Computed values

## B2NP (Pmc2_1), ε_biax = +3.6% in the (001) plane, all other strains zero
HSE06 hybrid DFT results
calculated min. direct gap: 1.848 eV

## SiH (P-3m1)
DFT-LDA results
calculated min. direct gap: 2.074 eV

## InFBrI (R3m)
BEEF-vdW results
calculated min. direct gap: 0.656 eV

## CdZn3S4 (P-4m2)
HSE06 hybrid DFT results
calculated min. direct gap: 2.899 eV
lab value: Cd0.25Zn0.75S (alloy, P63mc): band gap = 3.2 eV (film, optical absorption)

## K2GeF6 (Fm-3m)
DFT-LDA results
calculated min. direct gap: 6.488 eV

## MgMoO4 (C2/c)
HISS results
calculated min. direct gap: 5.433 eV
directionally averaged hole effective mass (harmonic mean): 2.320 m₀
lab value: MgMoO4 (C2/m): band gap = 4.97 eV (single crystal, optical absorption edge)

## ZnCd3Se3Te (Cm)
GGA-PBEsol results
calculated min. direct gap: 0.391 eV

## rutile titania (P4_2/mnm)
GGA-PBEsol results
calculated min. direct gap: 1.831 eV
lab value: smallest direct gap = 3.2 eV (rutile)

## zinc indium selenide (R3m), lattice parameters set to ZnIn2S4 values
r2SCAN+D4 results
calculated min. direct gap: 0.808 eV
lab value: unstrained ZnIn2Se4 (phase not stated): smallest direct gap = 2.0 eV

## KNa2TlBrCl3 (Pm), +3% biaxial strain in the (001) plane, other dimensions held
GGA-PBEsol results
calculated min. direct gap: 3.670 eV

## Ag6As2O6SeS (R3)
HISS+SOC results
calculated min. direct gap: 2.143 eV

## AlInScN3 (P3m1)
MS-B86bl results
calculated min. direct gap: 2.542 eV